| crystal | space group | case | theory | remark | result | experimental value |
|---|---|---|---|---|---|---|
| CuPt-ordered In₀.₅Ga₀.₅As | R3m, No. 160 | under -1% of biaxial strain in the (0001) plane ({111} on the underlying cubic axes) | PBEsol | - | lattice constant a 4.118 Å; lattice constant c 20.53 Å | - |
| InSc₃O₆ | R3, No. 146 | - | r2SCAN | doubtful | hole mass (harmonic mean over directions) 2.274 m_e | - |
| LiMoC2 | R-3m | (11-20) surface, 7.7 Å film | r2SCAN | - | density of states within about 0.2 eV of the Fermi level 0.209 states/eV per atom | - |
| Ga2AlAsSb2 | Imm2 | neutral As-on-Sb antisite (next to 4 Ga), 30-atom cell, from the pure elements | PW91 | doubtful: it includes the strain energy of another functional's geometry | formation energy -0.59 eV | - |
| CdCuAl4O8 | F-43m | - | PBE | - | theoretical band gap 0.00 eV | - |
| 3R-MoS2 | R3m | sheet, 2 layers | rev-vdW-DF2 | doubtful | electron affinity 4.47 eV | MoS2 (P63/mmc): electron affinity = 4 eV |
| MgZn₂O₃ | Cm, No. 8 | In_Zn center (site 1 of 4), 12.5% In | PW91 | - | theoretical widest gap near the Fermi level 1.262 eV; theoretical gap between filled and empty levels 0.000 eV | MgZn2O3 (alloy, P63mc): band gap = 3.99 eV (film, optical transmission) |
| LiAg | R3̄m, No. 166 | - | LDA | - | volume 14.2 Å³/atom | LiAg (Pm-3m): volume = 15.90 Å³/atom (diffraction) |
| rock-salt CsCl | Fm-3m | (110) surface, 4.9 Å film | PBEsol+D3(BJ) | doubtful: it includes the strain energy of another functional's geometry | surface energy 0.32 J/m2 | - |
| tetragonal SiS2 | I-42d | (110) surface, 14.0 Å film | PBEsol+D3(BJ) | - | electron affinity 4.33 eV | - |
| MgF₂ | Pa3̄, No. 205 | - | GLLB-SC | - | theoretical band gap 12.64 eV | MgF2 (P42/mnm): band gap = 12.4 eV (reflectance) |
| In₅AlP₅As | P3m1, No. 156 | Ga_Al center, 1 in 4 | PBEsol | - | theoretical widest gap near the Fermi level 0.395 eV; theoretical gap between filled and empty levels 0.395 eV | - |
| In₃Ga₃PAs₅ | R3, No. 146 | Cd_In center (site 3 of 3), 1 in 12 | PBEsol | - | substitution energy 0.71 eV | - |
| YAuSn | P63mc | (10-10) surface, 4.1 Å film | PBE | - | work function 4.32 eV | - |
| ordered Sn₀.₉Si₀.₁ | Cm, No. 8 | - | PBEsol | - | density of states within about 0.4 eV of the Fermi level 0.101 states/eV per atom | - |
| Mg2SnSiN4 | I-4 | neutral Mg vacancy (site 2 of 2), 40-atom cell, from the pure elements | PBE | - | formation energy 5.81 eV | - |
| InGaP2 | P3m1 | neutral P vacancy (site 6 of 6), 36-atom cell | PBE+D3 | doubtful | net spin moment of the cell 0.334 μB; largest spin moment on one atom 0.024 μB | - |
| InAl₂N₂P | P3m1, No. 156 | - | AM05 | doubtful: it includes the strain energy of another functional's geometry | formation energy -0.45 eV/atom | - |
| ordered GaTe₀.₅Se₀.₅ | P6₃mc, No. 186 | - | r2SCAN+D3(BJ) | - | lattice constant a 3.918 Å; lattice constant c 16.52 Å; density 5.232 g/cm³; mean distance to the nearest neighbour 2.495 Å; mean spacing of the layers 8.260 Å | - |
| hcp Ag | - | - | PBEsol | - | density of states within about 0.2 eV of the Fermi level 0.282 states/eV per atom; mean Fermi velocity 13.31 10⁵ m/s | - |
| ordered GaP₀.₅As₀.₅ | - | (100)-oriented film, about 8 Å thick ({11-20} on the underlying hexagonal axes) | PBE | - | electron affinity 3.78 eV | - |
| La2YScO6 | Pm | - | MACE-MPA-0 (machine-learned potential) | - | elastic Debye temperature 347.9 K | - |
| Yb₄SO₃ | Pm3̄m, No. 221 | - | revTPSS | - | hole mass (harmonic mean over directions) 0.466 m_e; energy of mixing from YbO and YbS in the Fm-3m structure 323.0 meV/atom | - |
| B2 CoAl | - | Zn_Al center, 6.25% Zn | AM05 | - | density of states within about 0.4 eV of the Fermi level 0.458 states/eV per atom | - |